DFT results

Na4GaI5 (space group C2/m) / r2SCAN / cell parameter a: 15.26 Å / length of lattice vector b: 4.590 Å / lattice constant c: 11.27 Å / calculated density: 3.851 g/cm³ / mean nearest-neighbour (NN) spacing: 3.238 Å / angle between the a and c axes of the conventional cell: 119.5 °
Rh5Nb (space group Cmmm, orthorhombic), +1.2% biaxial strain in the (001) plane / r2SCAN / cell parameter a: 3.896 Å / length of lattice vector b: 11.64 Å / lattice constant c: 3.821 Å / calculated density: 11.64 g/cm³ / mean nearest-neighbour (NN) spacing: 2.706 Å / minimum first-shell coordination distance d_min of Nb: 2.716 Å
HfMoSi2C4 (space group P3m1) / r2SCAN / cell parameter a: 3.224 Å / lattice constant c: 10.96 Å / calculated density: 6.371 g/cm³ / mean nearest-neighbour (NN) spacing: 1.942 Å
AlBN2 (space group Pmn21), at 16 GPa / r2SCAN / cell parameter a: 2.772 Å / length of lattice vector b: 4.967 Å / lattice constant c: 4.406 Å / calculated density: 3.603 g/cm³ / mean nearest-neighbour (NN) spacing: 1.612 Å / minimum first-shell coordination distance d_min of N: 1.529 Å
SnGe5N8 (space group F-43m, cubic) / r2SCAN / cell parameter a: 8.371 Å / calculated density: 6.726 g/cm³ / mean nearest-neighbour (NN) spacing: 1.962 Å / minimum first-shell coordination distance d_min of Sn: 2.018 Å / distance from Sn to its farthest first-shell neighbor: 2.018 Å
MgSn3O4 (space group Pmm2) / r2SCAN+rVV10 / cell parameter a: 3.771 Å / length of lattice vector b: 7.604 Å / lattice constant c: 4.760 Å / calculated density: 5.406 g/cm³ / mean nearest-neighbour (NN) spacing: 2.094 Å
Bi2Se2IBr (space group Pm, monoclinic), +1.6% uniaxial strain along [001] / HSE06+D3 / cell parameter a: 6.598 Å / length of lattice vector b: 4.187 Å / lattice constant c: 7.557 Å / calculated density: 6.227 g/cm³ / mean nearest-neighbour (NN) spacing: 2.896 Å / minimum first-shell coordination distance d_min of I: 3.226 Å
rhombohedral GeSe (space group R3m) / PBEsol / cell parameter a: 3.918 Å / lattice constant c: 9.893 Å / calculated density: 5.742 g/cm³ / mean nearest-neighbour (NN) spacing: 2.661 Å / mean interatomic distance between selenium and its 6 nearest neighbouring atoms: 2.806 Å [experiment: c = 10.01 Å (powder XRD); GeSe (orthorhombic, Pnma): density = 5.6 g/cm³ (298 K)]
GeSH2 (space group Cm, monoclinic) / rVV10 / cell parameter a: 6.120 Å / length of lattice vector b: 3.528 Å / calculated density: 2.332 g/cm³ / mean nearest-neighbour (NN) spacing: 1.601 Å / angle between the a and c axes of the conventional cell: 107.8 °
Cu2InGaSe4 (space group I-4) / r2SCAN / cell parameter a: 5.701 Å / lattice constant c: 11.40 Å / calculated density: 5.622 g/cm³ / mean nearest-neighbour (NN) spacing: 2.441 Å
Sn3GeSi (space group R3m, rhombohedral) / r2SCAN / cell parameter a: 4.363 Å / lattice constant c: 53.51 Å / calculated density: 5.159 g/cm³ / mean nearest-neighbour (NN) spacing: 2.604 Å
RhFeSrP2 (space group I-4m2, tetragonal) / r2SCAN / cell parameter a: 3.860 Å / lattice constant c: 11.78 Å / calculated density: 5.834 g/cm³ / mean nearest-neighbour (NN) spacing: 2.462 Å
Cr5Mo (space group C2/m, monoclinic) / PBEsol / cell parameter a: 9.083 Å / length of lattice vector b: 2.880 Å / lattice constant c: 5.758 Å / calculated density: 8.271 g/cm³ / mean nearest-neighbour (NN) spacing: 2.455 Å / angle between the a and c axes of the conventional cell: 108.4 °
CoMn5 (space group P-62m, hexagonal) / r2SCAN / cell parameter a: 4.263 Å / lattice constant c: 3.920 Å / calculated density: 8.979 g/cm³ / mean nearest-neighbour (NN) spacing: 2.419 Å
t-selenium, +1.5% uniaxial strain along [1-100] / HSE06+D3 / cell parameter a: 4.618 Å / lattice constant c: 4.895 Å / calculated density: 4.399 g/cm³ / mean nearest-neighbour (NN) spacing: 2.348 Å / minimum first-shell coordination distance d_min of Se: 2.348 Å / distance from Se to its farthest first-shell neighbor: 2.348 Å [experiment: unstrained Se (grey, hexagonal (A8), P3121): a = 4.364, c = 4.959 Å (293 K); unstrained Se (metallic, P3121): density = 4.79 g/cm³ (298 K)]
PbCa4Te5 (space group I4/mmm, tetragonal), at 2 GPa / r2SCAN / cell parameter a: 4.471 Å / lattice constant c: 31.63 Å / calculated density: 5.282 g/cm³ / mean nearest-neighbour (NN) spacing: 3.144 Å / minimum first-shell coordination distance d_min of Te: 3.133 Å / distance from Te to its farthest first-shell neighbor: 3.211 Å
GaIn4Sb5 (space group Imm2, orthorhombic), -2.4% biaxial strain in the (001) plane / r2SCAN / cell parameter a: 4.475 Å / length of lattice vector b: 22.34 Å / lattice constant c: 6.612 Å / calculated density: 5.717 g/cm³ / mean nearest-neighbour (NN) spacing: 2.745 Å / minimum first-shell coordination distance d_min of Sb: 2.645 Å
Mg3CaSe4 (space group Cm, monoclinic), at 3 GPa / r2SCAN / cell parameter a: 13.71 Å / length of lattice vector b: 4.456 Å / lattice constant c: 8.070 Å / calculated density: 3.576 g/cm³ / mean nearest-neighbour (NN) spacing: 2.600 Å / minimum first-shell coordination distance d_min of Mg: 2.507 Å
ScCo2Sn (space group Fm-3m), at 15 GPa / r2SCAN / cell parameter a: 6.003 Å / calculated density: 8.646 g/cm³ / mean nearest-neighbour (NN) spacing: 2.599 Å / minimum first-shell coordination distance d_min of Sc: 2.599 Å / distance from Sc to its farthest first-shell neighbor: 2.599 Å / relative volume variation: -8.300 % [experiment: ScCo2Sn (Fm-3m) at ambient pressure: a = 6.188 Å (diffraction)]
Mg5SeTe4 (space group I-4m2, tetragonal) / r2SCAN / cell parameter a: 4.510 Å / lattice constant c: 31.61 Å / calculated density: 3.671 g/cm³ / mean nearest-neighbour (NN) spacing: 2.739 Å / minimum first-shell coordination distance d_min of Te: 2.784 Å / distance from Te to its farthest first-shell neighbor: 2.791 Å
AuNa3O (space group Pm-3m, cubic) / r2SCAN / cell parameter a: 4.534 Å / calculated density: 5.022 g/cm³ / mean nearest-neighbour (NN) spacing: 2.455 Å
Co3KCs2Se6 (space group C2/m, monoclinic) / HSE06 / cell parameter a: 6.424 Å / length of lattice vector b: 11.13 Å / lattice constant c: 7.992 Å / calculated density: 5.767 g/cm³ / mean nearest-neighbour (NN) spacing: 2.677 Å / angle between the a and c axes of the conventional cell: 105.6 °
Ruddlesden–Popper Ti3Sr4O10, -1.6% biaxial strain in the (110) plane / r2SCAN / cell parameter a: 3.894 Å / lattice constant c: 27.70 Å / calculated density: 5.176 g/cm³ / mean nearest-neighbour (NN) spacing: 2.086 Å / minimum first-shell coordination distance d_min of O: 1.927 Å / distance from O to its farthest first-shell neighbor: 1.961 Å [experiment: unstrained Ti3Sr4O10 (Ruddlesden-Popper n=3, I4/mmm): a = 3.9 Å]
Ca2InGaP2 (space group P4mm), at 3 GPa / r2SCAN / cell parameter a: 4.010 Å / lattice constant c: 8.629 Å / calculated density: 3.909 g/cm³ / mean nearest-neighbour (NN) spacing: 2.505 Å / mean first-shell distance ⟨R⟩ for the P site: 2.694 Å
CuPt-ordered AlInP2 (space group R3m, rhombohedral), at 1.5 GPa / r2SCAN / cell parameter a: 3.993 Å / lattice constant c: 19.61 Å / calculated density: 3.749 g/cm³ / mean nearest-neighbour (NN) spacing: 2.396 Å / minimum first-shell coordination distance d_min of Al: 2.341 Å / distance from Al to its farthest first-shell neighbor: 2.411 Å
AgLa5 (space group P4/mmm, tetragonal), +1% biaxial strain in the (110) plane / r2SCAN / cell parameter a: 3.815 Å / lattice constant c: 13.95 Å / calculated density: 6.567 g/cm³ / mean nearest-neighbour (NN) spacing: 3.474 Å / minimum first-shell coordination distance d_min of Ag: 3.272 Å / distance from Ag to its farthest first-shell neighbor: 3.317 Å
Al2PAs (space group P3m1, trigonal), -1.2% biaxial strain in the (0001) plane / r2SCAN / cell parameter a: 3.885 Å / lattice constant c: 6.502 Å / calculated density: 3.124 g/cm³ / mean nearest-neighbour (NN) spacing: 2.384 Å / minimum first-shell coordination distance d_min of P: 2.374 Å / distance from P to its farthest first-shell neighbor: 2.376 Å
SrRuO3 (space group I4/mcm), +1% biaxial strain in the (110) plane / r2SCAN / cell parameter a: 5.526 Å / lattice constant c: 8.056 Å / calculated density: 6.392 g/cm³ / mean nearest-neighbour (NN) spacing: 2.105 Å / minimum first-shell coordination distance d_min of O: 1.971 Å / distance from O to its farthest first-shell neighbor: 2.014 Å [experiment: unstrained SrRuO3 (orthorhombic, Pnma): density = 6.484 g/cm³]
Bi2Mg2Sr (space group I4/mmm, tetragonal), +1% biaxial strain in the (001) plane / HSE06 / cell parameter a: 4.607 Å / lattice constant c: 14.83 Å / calculated density: 5.845 g/cm³ / mean nearest-neighbour (NN) spacing: 3.118 Å / minimum first-shell coordination distance d_min of Sr: 3.746 Å / distance from Sr to its farthest first-shell neighbor: 3.746 Å
Na3InP2 (space group Ibam), -2% biaxial strain in the (001) plane / r2SCAN / cell parameter a: 6.553 Å / length of lattice vector b: 13.49 Å / lattice constant c: 6.550 Å / calculated density: 2.819 g/cm³ / mean nearest-neighbour (NN) spacing: 2.717 Å / minimum first-shell coordination distance d_min of Na: 2.796 Å
NaCaIrH6 (space group F-43m) / r2SCAN / cell parameter a: 7.175 Å / calculated density: 4.700 g/cm³ / mean nearest-neighbour (NN) spacing: 1.861 Å [experiment: a = 7.23 Å (powder diffraction)]
AlY3N (space group Pm-3m, cubic), -0.8% biaxial strain in the (111) plane / r2SCAN / cell parameter a: 4.750 Å / calculated density: 4.768 g/cm³ / mean nearest-neighbour (NN) spacing: 2.569 Å / minimum first-shell coordination distance d_min of N: 2.375 Å / distance from N to its farthest first-shell neighbor: 2.375 Å / relative change in the (111) interplanar spacing: 0.404 %